DFT results

formula; symmetry; system; method; result; measured
Al2MoTi5; P-4m2; -; PBEsol; volume 15.9 Å³ per atom; -
Hf4La3N4; P-3m1; -; r2SCAN; formation energy -1.29 eV per atom; -
B4BiN4; R-3m; -; vdW-DF3-opt2; volume 14.0 Å³ per atom; -
GaN2Zn; P3m1; nonmagnetic calculation; r2SCAN; formation energy -0.29 eV per atom; -
Co3H2; P-31c; -; r2SCAN; formation energy 0.08 eV per atom; -
AlH6O12P3; R3c; -; r2SCAN+rVV10; formation energy -2.00 eV per atom; -
cobalt(III) oxyhydroxide; Pmn21; -; r2SCAN+rVV10; "density 5.65 g/cm³; energy above competing phases 12 meV/atom; cohesive energy 4.54 eV/atom"; CoO(OH) (heterogenite, R-3m): density 4.931 g/cm³ (calculated from X-ray cell)
AgSiTa3; P4/nmm; -; r2SCAN; "density 13.43 g/cm³; energy above competing phases 242 meV/atom; cohesive energy 6.43 eV/atom; states at Fermi level 0.40 per eV per atom"; -
Mo2NaO15P3RhTl; P1; -; r2SCAN+U; volume 13.2 Å³ per atom; -
SbTeS; C2/m; -; optB86b-vdW; net magnetic moment 0.00 μB per atom; -
cubic aluminum trifluoride; -; -; r2SCAN+rVV10; volume 11.6 Å³ per atom; AlF3 (R-3c): volume 10.92 Å³/atom (diffraction)
ordered ScCo2Sn0.5Ge0.5; P4/mmm; -; PBEsol; net magnetic moment 0.26 μB per atom; -